Computed values

Within HISS, the zirconium palladium arsenide Zr₃Pd₄As₄ [No. 121] is found to have a V/N of 19.9 Å3/atom.
the zirconium cobalt silicide ZrCo₃Si₂ [No. 191] was studied in DFT-PBEsol, where its V/N equals 12.5 Å3/atom.
Measurements on CaGa2O4 (P21/c) find a volume of 13.29 Å³/atom (diffraction). Within DFT-HSE06, CaGa2O4 [P21] is found to have a V/N of 13.8 Å3/atom.
ScSbO₄ [No. 65] (-1.6% uniaxial strain along [010]) was studied in DFT-r2SCAN, where its V/N equals 11.8 Å3/atom.
Within PET-OMat-S (machine-learned potential), BeZnSi₂Sb₄ [No. 82] is found to have a V/N of 26.6 Å3/atom.
Rb2Li2OBr2 [I4/mmm] was studied in DFT-r2SCAN, where its V/N equals 24.1 Å3/atom.
Within optPBE-vdW, NbW2C2N [Amm2] is found to have a V/N of 10.8 Å3/atom.
Within r2SCAN+rVV10, intermetallic NbRuNiAl [No. 216] is found to have a V/N of 14.1 Å3/atom.